Calculated properties

- ScNaF4 in R-3m, #166, uniaxial strain ∥ [0001]: +0.8%: GGA-PBE cell volume per atom 12.7 Å3/atom; vs measured: unstrained ScNaF4 (P31): volume = 12.50 Å³/atom (293 K, diffraction)
- SnGe2Si7 in R3m, +2.25% biaxial strain in the (0001) plane, other dimensions held: GGA-PBE strain energy E_s 12.46 meV atom⁻¹, half-trace of the in-plane stress tensor (compression negative) 3.821 GPa
- AlBN2 in P-6m2, #187: HSE theoretical electronic band gap 3.63 eV
- YSc4N5 in I4/mmm, #139: r²SCAN (remark: without LO-TO splitting) ω_max(Γ) 664 1/cm
- GeBi2Sb2Se7 in P3m1, #156, +1% isotropic strain within the (0001) plane: rVV10 strain energy E_s 1.433 meV atom⁻¹, half-trace of the in-plane stress tensor (compression negative) 0.809 GPa
- SiO2 in C2, -2% uniaxial strain along [010]: MACE-MPA-0+D3(BJ) (machine-learned potential) cell volume per atom 17.1 Å3/atom; vs measured: unstrained SiO2 (P3121): volume = 12.62 Å³/atom (diffraction)
- CaSrSn2O6 in P4/mmm, #123, at 12 GPa: RPBE average electron effective mass 0.25 m_0
- cubic HfO2 in Fm-3m: GW (G₀W₀@PBE) theoretical direct gap E_g,dir 5.439 eV; vs measured: HfO2 (phase not stated): smallest direct gap = 5.9 eV